First-principles data

## Ir4Co (110) (space group I4/m, no. 87), 8.4 Å film
DFT (PBEsol) results
surface energy γ: 3.53 J m⁻²

## La2Cd2PSbO2 (space group P4mm), N substituting for O, 1 in 8
hybrid DFT (HSE06) results
energy of substitution: 4.34 eV

## Au5Cu (110) (space group P4/mmm, no. 123), 8.1 Å film
r2SCAN+SOC results
surface energy γ: 1.20 J m⁻²

## NaC (space group Immm, no. 71)
DFT (r2SCAN) results
V/N: 17.6 Å³ per atom
lab value: volume = 18.05 Å³/atom (diffraction)